Computed values

MgTiSe3 (R-3) was studied in DFT (PBE), where its formation energy equals -1.1 eV per atom. ordered Si₀.₅Ge₀.₅O₂ (I4₁md) was studied in rigid-ion Morse (force field), where its volume equals 9 Å³ per atom. AlB₂N₂P (I4̄m2) was studied in AM05, where its hole mass (harmonic mean over directions) equals 0.367 m_e. Within DFT (r2SCAN), VNbC (P3m1) is found to have a volume of 12 Å³ per atom. When Li (Im-3m) is measured, the shear modulus is 4.2 GPa (β (bcc, A2)), the Young's modulus is 11.5 GPa (bcc), the C11 is 13.1 GPa (A2, single crystal, 298 K, adiabatic) and the C12 is 11.4 GPa (single crystal, 298 K, adiabatic). Within DFT (r2SCAN), Li (Im3̄m) is found to have a density of states within about 0.2 eV of the Fermi level of 0.436 states/eV per atom, a mean Fermi velocity of 9.321 10⁵ m/s, a shear modulus (Hill average) of 4.24 GPa, a Young's modulus (Hill average) of 11.48 GPa, an elastic constant C11 of 14.07 GPa and an elastic constant C12 of 12.52 GPa. Mo₂RuCu (P4mm) (on the lattice of Ti2RuCu) was studied in DFT (LDA), where its density of states within about 0.2 eV of the Fermi level equals 1.080 states/eV per atom and its mean Fermi velocity equals 2.440 10⁵ m/s. Within HSE06@PBE, HfSnO₄ (I4₁md) is found to have a computed band gap of 4.1 eV. L12 TaIr₃ was studied in DFT (LDA), where its density of states within about 0.2 eV of the Fermi level equals 0.361 states/eV per atom and its mean Fermi velocity equals 6.243 10⁵ m/s. Within PET-OMat-S (machine-learned potential), AgCuAl2 (P4/mmm) is found to have a formation energy of -0.1 eV per atom. Experimentally, unstrained NaBr (Fm-3m) has a band gap of 7.7 eV (single crystal). Within HSE06@PBE, rock-salt NaBr (Fm-3m) (-2% uniaxial strain along [001]) is found to have a computed smallest direct gap of 5.348 eV. As measured, ZnTe (F-43m) has a band gap of 2.26 eV (cubic, 300 K). cubic ZnTe was studied in revPBE, where its computed smallest direct gap equals 1.425 eV. Measurements on InP (F-43m) find a C44 of 46 GPa (single crystal, 298 K), a Poisson's ratio of 0.292 (isotropic average of measured elastic constants), a microindentation hardness of 4.1 GPa, a longitudinal speed of sound of 5.16 km/s, a transverse speed of sound of 3.1 km/s and a Debye temperature of 321 K (zincblende, 0 K). Within DFT (PBEsol), ZB InP is found to have an elastic constant C44 of 42.70 GPa, a Poisson's ratio (Hill average) of 0.293, a Vickers hardness (empirical estimate) of 4.837 GPa, a longitudinal speed of sound in a polycrystal of 4.791 km/s, a transverse speed of sound in a polycrystal of 2.594 km/s and an elastic Debye temperature of 293.1 K. In the lab, In0.5Ga0.5P (alloy, F-43m) shows a band gap of 1.9 eV (295 K). Within DFT (PBE), CuAu-ordered In₀.₅Ga₀.₅P (P4̄m2) is found to have a computed smallest direct gap of 0.995 eV. In the lab, NbAs (Weyl semimetal phase, I41md) shows a Debye temperature of 450 K (single crystal, calorimetric, thermal relaxation calorimetry). Within DFT (r2SCAN), NbAs (P6₃/mmc) is found to have an elastic Debye temperature of 358.6 K. Within HSE06@PBE, BaBr₂ (Pnma) (on the lattice of BaCl2) is found to have a computed smallest direct gap of 4.965 eV. Within DFT (PBEsol), zinc-blende BeSe (F4̄3m) (-1.5% uniaxial strain along [111]) is found to have an energy relative to the unstrained cell of 1.950 meV/atom and a uniaxial stress, positive in tension of -2.400 GPa. RbW₃ (Fm3̄m) was studied in DFT (PBEsol), where its elastic Debye temperature equals 233.7 K and its density of states within about 0.4 eV of the Fermi level equals 0.845 states/eV per atom. L12 TiZn₃ (Pm3̄m) was studied in PW91, where its density of states within about 0.2 eV of the Fermi level equals 0.793 states/eV per atom and its mean Fermi velocity equals 3.560 10⁵ m/s. Within DFT (LDA), inverse perovskite LiBaF₃ (+2% uniaxial strain along [001]) is found to have a volume of 12 Å³ per atom. Within revPBE, NbMo (Cmme) is found to have a density of states within about 0.2 eV of the Fermi level of 0.639 states/eV per atom and a mean Fermi velocity of 6.538 10⁵ m/s. CaZnO₂ (I4₁/amd) was studied in DFT (PBEsol) (remark: doubtful), where its hole mass (harmonic mean over directions) equals 1.125 m_e. Within DFT (r2SCAN), NbPt (P6₃/mmc) is found to have a formation energy of -0.2 eV per atom. In the lab, KF (Fm-3m) shows a highest zone-centre phonon of 185.8 cm⁻¹. carobbiite (KF) was studied in DFT (PBEsol) (remark: without LO-TO splitting), where its highest zone-center phonon equals 184 cm⁻¹. Within mBJ, cubic CeO₂ (+2.25% biaxial strain in the (001) plane, other dimensions held) is found to have a hole mass (harmonic mean over directions) of 1.781 m_e.